AlB2-type MnB2 by MACE-MPA-0 (a learned potential that was trained on PBE), at its own relaxed structure and not DFT's => formation energy -0.31 eV/atom [observed: formation enthalpy -63.3 kJ/mol (298 K, solution calorimetry)]
rock-salt TiN (Fm-3m) by r2SCAN => formation energy -1.94 eV/atom [observed: formation enthalpy -1.752 eV/atom (298 K)]
olivine-type LiNiPO4 by B3LYP => formation energy -2.25 eV/atom
AlVTe2O8 (P21/c) by SCAN => formation energy -2.01 eV/atom
La5Si3 (I4/mcm) by vdW-DF3-opt2 => formation energy -0.62 eV/atom
CaTiSiO5 (C2/c) by vdW-DF3-opt2 => formation energy -3.26 eV/atom [observed: CaTiSiO5 (P21/c): formation enthalpy -613.95 kcal/mol (298 K)]
CaFeSi2O6 (C2/c) by LAK => formation energy -2.83 eV/atom [observed: formation enthalpy -2845.4 kJ/mol (hedenbergite, 298 K)]
hexagonal InGaO3 (P63/mmc) by SCAN => formation energy -1.94 eV/atom
zinc-blende AlP (F-43m) by BLYP => formation energy -0.87 eV/atom [observed: formation enthalpy -166.5 kJ/mol (single crystal, 298 K)]
Rb2CuVS4 (Fddd) by optB86b-vdW => formation energy -1.10 eV/atom
FeB-type TiSi (Pnma) by PBE => formation energy -0.77 eV/atom [observed: formation enthalpy -39.2 kcal/mol, or -0.85 eV/atom (298 K)]
rock-salt FeO by r2SCAN+rVV10 => formation energy -1.30 eV/atom [observed: formation enthalpy -272 kJ/mol (wüstite, 298.15 K, actual composition about Fe0.95O)]
zinc-blende AlAs (F-43m) by MACE-MPA-0 (a learned potential that was trained on PBE), at its own relaxed structure and not DFT's => formation energy -0.49 eV/atom [observed: formation enthalpy -116.3 kJ/mol (cubic, 298 K)]
VMoO5 (P4/n) by PBEsol => formation energy -2.16 eV/atom
chalcopyrite MgSiP2 by r2SCAN+D4 => formation energy -0.53 eV/atom
AgNbO3 (Pbcm) by PBEsol => formation energy -1.89 eV/atom
α-CoI2 (P-3m1) by revPBE (remark: it relaxed far from the starting structure) => formation energy -0.01 eV/atom [observed: formation enthalpy -21 kcal/mol (CdI2 type, 298 K)]
TlBiS2 (R-3m) by vdW-DF3-opt2 => formation energy -0.47 eV/atom
Pd2Al (Pnma) by revPBE => formation energy -0.81 eV/atom
EuPd2Si2 (I4/mmm) by revPBE => formation energy -0.81 eV/atom
Heusler Pd2MnSn by RPBE => formation energy -0.42 eV/atom
BaH2 (Pnma) by RPBE => formation energy -0.44 eV/atom [observed: formation enthalpy -178.7 kJ/mol, or -0.6174 eV/atom (single crystal, 298 K)]
NdVO4 (I41/amd) by LAK => formation energy -3.30 eV/atom
FeSi-type MnSi by PBE => formation energy -0.45 eV/atom [observed: formation enthalpy -60.2 kJ/mol, or -0.312 eV/atom]
Na5Al3F14 (P4/mnc) by r2SCAN-L => formation energy -3.36 eV/atom [observed: formation enthalpy -7580 kJ/mol (298 K, thermochemical tables)]
BaCuSF (P4/nmm) by r2SCAN => formation energy -2.28 eV/atom
LuAu2 (I4/mmm) by revPBE => formation energy -0.85 eV/atom
CdCl2-type MnCl2 by HSE06 => formation energy -1.63 eV/atom [observed: formation enthalpy -481.3 kJ/mol (scacchite, 298.15 K)]
demicheleite-(Cl) (BiSCl) (Pnma) by r2SCAN+D4 => formation energy -0.82 eV/atom [observed: formation enthalpy -207.5 kJ/mol (powder, 298 K, decomposition pressure measurements)]
β-Ti3Au (Pm-3n) by r2SCAN-L => formation energy -0.31 eV/atom
Cs2SnP2Se6 (P21/c) by HSE06 => formation energy -0.69 eV/atom
wolframite NiWO4 by HSE06+D3 (remark: D3 may have made this false) => formation energy -1.92 eV/atom [observed: formation enthalpy -1128.8 kJ/mol (monoclinic, 298 K)]